According to DFT (PBEsol), Hg2MgS5Zn2 (space group Imm2) has a volume of 22 Å³/atom.
At the EAM (force field) level, 2H-Au (-0.5% (11-20) biaxial strain) shows a lowest optical phonon at the zone centre (negative if imaginary) of 50.74 cm⁻¹.
According to PBE+D3(BJ), Se8W3Zr (space group Pmm2) (+0.5% [001] uniaxial strain) has a volume of 21 Å³/atom.
At the vdW-DF-C09 level, Se2Ta (space group P6_3/mmc) (remark: without LO-TO splitting) shows a top optical phonon of 263 cm-1.
At the LAK level, CGeSi2 (space group P-4m2) (+2% [110] uniaxial strain) shows a computed band gap of 0.3 eV.
At the vdW-DF-C09 level, CoNi2Ru3Si3 (space group P3m1) (in the unit cell of CoPt3Ni2Si3) shows a net moment of 0.3 μB/atom.
At the DFT (PBEsol) level, PdRh3 (space group Pm-3m) (remark: doubtful) shows a mean Fermi velocity of 3.141 10⁵ m/s.
When BaO6SrTi2 (alloy, Pm-3m) is measured, the smallest direct gap is 3.96 eV (film, optical transmittance). At the DFT (PBE) level, BaO6SrTi2 (space group Fm-3m) shows a computed smallest direct gap of 1.860 eV.
According to PET-OMAD-S+D3(BJ) (machine-learned potential), YGaAl2N4 (space group P-42m) has a shear modulus (Hill average) of 44.47 GPa, a Young's modulus (Hill average) of 122.7 GPa, an elastic constant C11 of 209.6 GPa, an elastic constant C12 of 149.0 GPa, an elastic constant C13 of 147.0 GPa and an elastic constant C33 of 219.8 GPa.
At the DFT (PBEsol) level, As2Ga2Sr (space group P2_1/c) (biaxially strained by -3% in the (001) plane, cell otherwise fixed) shows a mean distance to the nearest neighbour of 2.589 Å, a shortest distance from Sr to its first shell of neighbours of 3.087 Å and a longest distance from Sr to its first shell of neighbours of 3.953 Å.
At the DFT (PBEsol) level, AgLi7O4 (space group R-3m) (remark: doubtful: it includes the strain energy of another functional's geometry) shows an energy of formation of -1.4 eV/atom.
According to HSE06@PBE, S3Se3Sn8Te2 (space group Pm) (+1.5% [100] uniaxial strain) has a computed smallest direct gap of 0.986 eV.